Cs2Mo3O9(TeO3) (P63): calculated and measured properties

Volume
- experiment: 16.10 Å³/atom (293 K, diffraction)
- calculated, r²SCAN: 16.31 Å³/atom